{"formula": "TlLu(SO₄)₂", "sg": "R-3", "xc": "r2SCAN, of the electrons alone, at long wavelengths", "birefringence δ": 0.024, "RI": 1.708}
{"formula": "YGaH", "sg": "Cmcm", "xc": "r²SCAN", "E_f [eV atom⁻¹]": -0.75}
{"formula": "RbGaSi₂O₆", "sg": "C222₁", "xc": "r²SCAN", "calculated smallest direct gap [eV]": 5.00}
{"formula": "NaOH", "sg": "Pbcm", "xc": "r²SCAN", "volume per atom [Å³ per atom]": 9.5, "experiment": "NaOH (P21/m): volume = 10.98 Å³/atom (diffraction)"}
{"formula": "AuICl₄", "sg": "C2/m", "xc": "rev-vdW-DF2", "E_f [eV atom⁻¹]": -0.30}
{"formula": "pilsenite (Bi₄Te₃)", "sg": "R-3m", "xc": "r²SCAN", "average Te 3d5/2 screening shift [eV]": 0.45}
{"formula": "bismuth tantalum sulfide (BiTaS₂)", "sg": "P-6m2", "xc": "r2SCAN+rVV10", "E_f [eV atom⁻¹]": -0.92}
{"formula": "zinc blende CuCl", "sg": "F-43m", "xc": "r2SCAN+rVV10", "electron effective mass m* [m_0]": 0.29, "experiment": "electron mass = 0.5 m_e (quoted handbook value)"}